- Cl2 F4 Ga1 Sc1 (space group P1), no spin: r2SCAN+U E_form -2.96 eV atom⁻¹
- Re2 Ta1 (space group I4/mmm): GGA-PBE E_form -0.10 eV atom⁻¹
- Cs1 S2 Y1 (space group R-3m): r2SCAN+rVV10 E_form -2.18 eV atom⁻¹
- Cs3KCl4 (space group Pm-3m): GGA-PBE E_form -1.98 eV atom⁻¹
- Br10 Cs4 I2 Sn3 (space group C2/m): r2SCAN meta-GGA E_form -1.33 eV atom⁻¹
- Br6 Cs2 Mn1 (space group Fm-3m): r2SCAN+U E_form -1.36 eV atom⁻¹
- Li3CrO4 (lithium chromate(V)) (space group Pmn21): r2SCAN+U E_form -2.17 eV atom⁻¹
- BiTe (bismuth monotelluride) (space group P-3m1): GGA-PBE E_form -0.20 eV atom⁻¹ [expt.: formation enthalpy -34 kJ/mol, or -0.1762 eV/atom (298 K, EMF of concentration cells)]
- Mg2 Mo1 O6 V1 (space group R3): r2SCAN meta-GGA E_form -2.57 eV atom⁻¹
- Al1 N2 Ta1 (space group P63/mmc): r2SCAN meta-GGA E_form -1.38 eV atom⁻¹
- Pt2 Sc1 Si1 (space group Pnma): r2SCAN meta-GGA E_form -1.20 eV atom⁻¹
- Li7Sn (space group R-3m): GGA-PBE E_form -0.21 eV atom⁻¹
- Al1 Mn2 Na1 O6 (space group R3): r2SCAN meta-GGA E_form -2.25 eV atom⁻¹
- Ta2 Te6 Zr1 (space group P-31m): r2SCAN+D4 E_form -0.60 eV atom⁻¹
- Cu1 Pt1 Sc1 (space group Cmcm): GGA-PBEsol E_form -0.80 eV atom⁻¹
- Ba1 Bi1 Cs1 O6 Po1 (space group F-43m): HSE06 hybrid DFT E_form -1.36 eV atom⁻¹
- Nb2W13Pd3In2 (space group P4/mmm), no spin: r2SCAN meta-GGA E_form -0.13 eV atom⁻¹
- B4 Cr1 Lu1 (space group Cmmm): GGA-PBEsol E_form -0.74 eV atom⁻¹
- IrTeBr (space group P3m1): r2SCAN meta-GGA E_form -0.34 eV atom⁻¹
- SrIr2P2 (space group P3121): GGA-PBE E_form -0.92 eV atom⁻¹
- Fe3 Ge1 Mg2 (space group R-3m): GGA-PBE E_form -0.07 eV atom⁻¹
- Co2 O6 Te1 (space group P-31c): r2SCAN+U E_form -1.13 eV atom⁻¹
- O6 Ra2 Sc1 U1 (space group Fm-3m): r2SCAN meta-GGA E_form -3.52 eV atom⁻¹
- Fe1 Li2 O4 Sn1 (space group C2/c): r2SCAN+U E_form -1.93 eV atom⁻¹